Calculated properties

| Formula | Space group | Case | Method | Remark | Result | experiment |
|---|---|---|---|---|---|---|
| tetragonal W3VHf2 | No. 123 | in the unit cell of Ta2VW3 | r2SCAN | - | DOS near EF (about ±0.2 eV) 1.202 states/eV per atom | - |
| trigonal W3TiC2N2 | No. 156 | - | vdW-DF-cx+SOC | - | DOS near EF (about ±0.2 eV) 0.396 states/eV per atom; largest single-site spin moment (m_max) 0.366 μ_B; maximum absolute site-resolved orbital moment m_orb 0.007 μ_B | - |
| PdAuCu3 | C2/c | +3% shear strain between [010] and [100] | HSE06 | - | DOS near EF (about ±0.2 eV) 0.227 states/eV per atom | - |
| trigonal MoTiS2Te2 | No. 156 | in the unit cell of ZrMoS2Te2 | v2-sregTM | - | DOS near EF (about ±0.2 eV) 0.442 states/eV per atom | - |
| Sr2TiMoO6 | Fm-3m | - | r2SCAN+SOC | - | DOS near EF (about ±0.2 eV) 0.333 states/eV per atom | - |
| rhombohedral Pb5Au2 | No. 166 | - | HSE06 | - | DOS near EF (about ±0.2 eV) 0.432 states/eV per atom | - |
| cubic PdF2 | No. 225 | - | SCAN+rVV10 | - | DOS near EF (about ±0.2 eV) 1.827 states/eV per atom; Fermi velocity averaged over the Fermi surface 1.703 10⁵ m/s; E − E_rutile 253.7 meV per atom | - |
| orthorhombic Al2In2NAs3 | No. 25 | uniaxial ε_[001] = +2%, ε⊥ = 0 | HSE06 | - | DOS near EF (about ±0.2 eV) 0.015 states/eV per atom | - |
| tetragonal CdRhSr2N | No. 123 | - | MN15-L | - | DOS near EF (about ±0.2 eV) 0.411 states/eV per atom | - |
| CoCu2Al4 | R-3m | - | PBEsol | - | DOS near EF (about ±0.2 eV) 0.459 states/eV per atom; degree of spin polarisation around EF -12.02 %; largest single-site spin moment (m_max) 0.650 μ_B | - |
| Ti2InN | P63/mmc | +1.5% biaxial strain in the (0001) plane | MS-PBEl | - | DOS near EF (about ±0.2 eV) 0.594 states/eV per atom; E_strain 4.803 meV per atom; ⟨σ∥⟩ (tension positive) 3.281 GPa | - |
| tetragonal Pt4Co3Mo | No. 139 | - | WC | - | DOS near EF (about ±0.2 eV) 1.230 states/eV per atom; degree of spin polarisation around EF -31.55 %; largest single-site spin moment (m_max) 1.886 μ_B | - |
| B20 MnSi | - | ε_[001] = +1%, uniaxial | PBEsol | - | DOS near EF (about ±0.2 eV) 0.688 states/eV per atom; degree of spin polarisation around EF -36.36 %; largest single-site spin moment (m_max) 0.944 μ_B; E_strain 1.168 meV per atom; uniaxial stress (tension positive) 3.484 GPa | unstrained MnSi (P213): ordered moment 0.4 μB (for Mn, roughly, in the limit of 0 K) |
| rhombohedral LaYSbBi | No. 160 | ε_[11-20] = +2%, uniaxial | WC | - | DOS near EF (about ±0.2 eV) 0.160 states/eV per atom; Fermi velocity averaged over the Fermi surface 5.857 10⁵ m/s | - |
| rhombohedral FeRe3Hf2 | No. 166 | in the unit cell of Hf2Mn3Fe | PBEsol | - | DOS near EF (about ±0.2 eV) 0.997 states/eV per atom; degree of spin polarisation around EF 5.86 %; largest single-site spin moment (m_max) 0.569 μ_B | - |
| hexagonal NbScCN | No. 187 | - | rVV10 | - | DOS near EF (about ±0.2 eV) 0.373 states/eV per atom | - |
| rhombohedral AuSrO2 | No. 166 | - | r2SCAN-L | - | DOS near EF (about ±0.2 eV) 1.594 states/eV per atom; Fermi velocity averaged over the Fermi surface 1.268 10⁵ m/s | - |
| Sn2Se | P63/mmc | - | r2SCAN+SOC | doubtful | DOS near EF (about ±0.2 eV) 0.418 states/eV per atom | - |
| Ti4Ru5Al | P4/mmm | +2.4% uniaxial strain along [100] | r2SCAN | - | DOS near EF (about ±0.2 eV) 0.234 states/eV per atom; E_strain 9.149 meV per atom; uniaxial stress (tension positive) 8.827 GPa | - |
| tetragonal Ce2Se2BrCl | No. 115 | uniaxial ε_[001] = +2%, ε⊥ = 0 | PBEsol+SOC | doubtful: the average over energy may be far from the value at the Fermi level itself, and can even change the other way | DOS near EF (about ±0.2 eV) 2.781 states/eV per atom | - |
| trigonal Al4CuCo3 | No. 156 | - | LDA | - | DOS near EF (about ±0.2 eV) 0.892 states/eV per atom; degree of spin polarisation around EF -35.43 %; largest single-site spin moment (m_max) 1.327 μ_B | - |
| TiPt2CoGe2 | P-6m2 | at 9 GPa | HSE06 | - | DOS near EF (about ±0.2 eV) 0.347 states/eV per atom; degree of spin polarisation around EF 7.30 %; largest single-site spin moment (m_max) 1.884 μ_B | - |
| monoclinic V2Ti2C3 | No. 12 | under biaxial strain of -2.25% in the (001) plane | PBEsol | - | DOS near EF (about ±0.2 eV) 0.408 states/eV per atom; E_strain 16.85 meV per atom; ⟨σ∥⟩ (tension positive) -11.59 GPa | - |
| orthorhombic Hf4C3O | No. 65 | - | PBEsol | - | DOS near EF (about ±0.2 eV) 0.220 states/eV per atom; Hill-averaged shear modulus GH 180.6 GPa; aggregate Young's modulus Y (VRH) 436.8 GPa; νH 0.209; speed of sound (longitudinal, polycrystalline) 6.093 km/s; S-wave velocity of the polycrystalline material 3.696 km/s | - |